Computed values

Formula  Space group  Method  Volume [Å³ per atom]  lab value
NbGa3  I4/mmm  r2SCAN meta-GGA  15.7  volume = 15.69 Å³/atom (diffraction)
monoclinic Cr(BF₄)F  #15  r²SCAN+U  13.7  -
orthorhombic RbCu₂TaTe₄  #40  r²SCAN+rVV10  30.9  -
orthorhombic AgZnGaTe₃  #20  r²SCAN+rVV10  29.5  -